According to PBE+D3(BJ), MoReS4 in P-6m2, #187 has a cell volume per atom of 17 Å³ per atom. At the PET-MAD-S 1.6+D3(BJ) (machine-learned potential) level, ditantalum pentoxide (Ta2O5) in Cmmm, #65 shows a cell volume per atom of 14 Å³ per atom. In experiments on Ta2O5 (Pmmm), the volume is 12.73 Å³/atom (diffraction).